C6H6Cl2HgN2O (P-1): calculated and measured properties

### Volume
| source | value | notes |
|---|---|---|
| r2SCAN+rVV10 | 11.91 Å³/atom | calculated |
| lab | 12.35 Å³/atom | 173 K, diffraction |